DFT results

Compound  Space group  System  Theory  Remark  Result  experiment
IrPt4  I4/m, #87  -  HSE06 hybrid DFT  -  formation energy per atom 0.05 eV atom⁻¹  -
HfTiIr2  Imma  -  HSE06 hybrid DFT  -  formation energy per atom -1.04 eV atom⁻¹  -
ordered In0.2Ga0.8Bi  I-4m2, #119  at the lattice parameters of InGa4Sb5  r2SCAN meta-GGA  -  mean nearest-neighbour (NN) spacing 2.679 Å; mean distance d_avg of the 4 nearest atoms from the Bi site 2.694 Å  -
Ba2ZrTiN4  P4mm  -  DFT-LDA  -  formation energy per atom -1.60 eV atom⁻¹  -
V5Mo2  R-3m, #166  -  PET-OMat-S (machine-learned potential)  -  lowest optical-branch frequency at the BZ center (negative for an imaginary mode) 159.8 1/cm  -
ZrSnO4  P21/c  -  DFT (PBEsol)  doubtful: two programs disagree under PBEsol  volume per atom 12.5 Å³ per atom  -
wurtzite CdTe  -  (11-20)-plane biaxial strain: +1.5%, cell clamped out of plane  HSE06 hybrid DFT  -  calculated band gap Eg 1.41 eV  CdTe (P63mc): band gap = 1.47 eV (film, UV-Vis absorption)
ScCd2  P6/mmm  -  BEEF-vdW  -  elastic-constant Debye temperature TD 253.1 K  -
ilmenite-type CaSnO3  -  -1% uniaxial deformation along [11-20]  MACE-MPA-0 (machine-learned potential)  -  volume per atom 13.8 Å³ per atom  unstrained CaSnO3 (R-3): volume = 13.29 Å³/atom (diffraction)
2H-CuAlO2  P6_3/mmc, #194  (11-20) in-plane biaxial strain of +1%  DFT (PBEsol)  -  lowest optical-branch frequency at the BZ center (negative for an imaginary mode) 76.87 1/cm; directionally averaged lattice thermal conductivity κL at 300 K 54.34 W m⁻¹ K⁻¹; basal-plane (⊥ c) lattice thermal conductivity at T = 300 K 47.96 W m⁻¹ K⁻¹; c-axis κ_lat at 300 K 67.12 W m⁻¹ K⁻¹; isotropic average of the lattice thermal conductivity tensor at 300 K in the absence of isotopic disorder 55.04 W m⁻¹ K⁻¹  unstrained CuAlO2 (delafossite, R-3m): thermal conductivity = 3.5 W/(m K) (298 K)
ordered HfS0.25Se1.75  P3m1, #156  -  optB88-vdW  -  calculated band gap Eg 0.55 eV  -
WPt2In  P4/mmm  -  HSE06 hybrid DFT  -  K0 215 GPa  -
SnPbCdO2Cl2  Cm, #8  -  LDA (VWN)  -  calculated band gap Eg 1.95 eV  -
NiZn2Si  I4/mmm, #139  -  LDA (VWN)  -  calculated band gap Eg 0.00 eV  -
PbSiC3  R-3m  -  SCAN  doubtful: it includes the strain energy of another functional's geometry  formation energy per atom 1.01 eV atom⁻¹  -
CdZnSi2As4  I-4, #82  (100) in-plane biaxial strain of +1%  r2SCAN meta-GGA  -  energy relative to the unstrained structure 1.571 meV per atom; mean in-plane normal stress in the tension-positive convention 1.095 GPa  -
NaBeAs  P-6m2, #187  -  DFT (PBEsol)  doubtful  static k value 12.1  -
HfTaSi  Ima2  on the lattice of HfZrSi  HSE06 hybrid DFT  -  density of states within about 0.2 eV of the Fermi energy 0.452 states/eV per atom  -
CaCdOSe  P6_3mc, #186  -  MS1  -  effective mass of electrons 0.22 m0  -
LaLuCo2Si2  Imma, #74  -2.4% uniaxial deformation along [100]  r2SCAN meta-GGA  doubtful: two programs disagree under PBEsol  applied uniaxial stress (σ > 0 for tension) -5.309 GPa  -
CaPdZnGa2  I-4m2  -  DFT (PBEsol)  -  lowest optical-branch frequency at the BZ center (negative for an imaginary mode) 57.56 1/cm; phonon resistivity ρph perpendicular to c at T = 300 K 18.46 μΩ-cm; c-axis ρe-ph at 300 K 18.08 μΩ-cm; EPC constant λ 0.593; electron mean free path at 300 K 5.636 nm  -
TaNbMo2C3  R3m, #160  -  HSE06 hybrid DFT  -  formation energy per atom -0.27 eV atom⁻¹  -
AuBiS2  R-3m, #166  (0001) in-plane biaxial strain of -0.75%  r2SCAN meta-GGA  without LO-TO splitting  highest optical phonon frequency at Γ 392 1/cm  -
MgGaAlSeSTe2  P1, #1  (010)-plane biaxial strain: +1.5%, cell clamped out of plane  DFT (PBEsol)  without LO-TO splitting  highest optical phonon frequency at Γ 389 1/cm  -